DFT results

[r2SCAN+rVV10] Lu4GaS3 (No. 139): volume = 20.3 Å3/atom
[r2SCAN] orthorhombic yttrium manganite (No. 62): volume = 11.3 Å3/atom; vs experiment: YMnO3 (P63cm): volume = 12.52 Å³/atom (200 K, diffraction)
[r2SCAN] LiCu2As2 (No. 12): volume = 16.4 Å3/atom
[HSE06] AuSc3O6 (No. 2): volume = 11.4 Å3/atom
[r2SCAN+rVV10] NaInBr4 (No. 19): volume = 31.3 Å3/atom; vs experiment: volume = 32.80 Å³/atom (diffraction)
[r2SCAN+rVV10] CdZn2Se3 (No. 9): volume = 24.2 Å3/atom
[r2SCAN+rVV10] SrSi2O5 (P-1): volume = 11.0 Å3/atom
[r2SCAN+rVV10] SrAu2SiSe4 (No. 20): volume = 25.2 Å3/atom
[HSE06+D3] AgCuHgSnTe4 (No. 82): volume = 30.4 Å3/atom
[r2SCAN] NbGe (No. 225), no spin: volume = 18.0 Å3/atom
[r2SCAN] DyCdIn (P-62m): volume = 24.7 Å3/atom
[r2SCAN] defect pyrochlore CsW2O6: volume = 15.3 Å3/atom
[r2SCAN] Zr2ZnAs (P21/m): volume = 18.6 Å3/atom
[r2SCAN+U] β-gallium(III) oxide, no spin: volume = 10.5 Å3/atom; vs experiment: Ga2O3 (C2/m): volume = 10.44 Å³/atom (273 K, diffraction)
[r2SCAN+U] CsCoO2 (No. 64): volume = 19.3 Å3/atom
[r2SCAN+rVV10] In7RhSe20 (P1): volume = 27.8 Å3/atom
[HSE06] ordered Mg0.5Zn0.5Te0.5S0.5 (No. 156): volume = 26.0 Å3/atom
[HSE06] VSi2O6 (C2/c): volume = 11.3 Å3/atom
[r2SCAN+rVV10] 4Hc-TaSe2 (P63mc): volume = 22.3 Å3/atom; vs experiment: volume = 21.75 Å³/atom (diffraction)
[r2SCAN+rVV10] RbLaW2O8 (C2/m): volume = 14.5 Å3/atom; vs experiment: volume = 14.68 Å³/atom (diffraction)
[r2SCAN+rVV10] CsZr2Br9 (No. 13): volume = 33.3 Å3/atom
[r2SCAN] MnP-type platinum silicide: volume = 15.1 Å3/atom; vs experiment: volume = 14.95 Å³/atom (diffraction)
[r2SCAN] CuMn2Te4 (No. 227): volume = 25.8 Å3/atom
[r2SCAN] V15GeP64 (No. 5): volume = 16.7 Å3/atom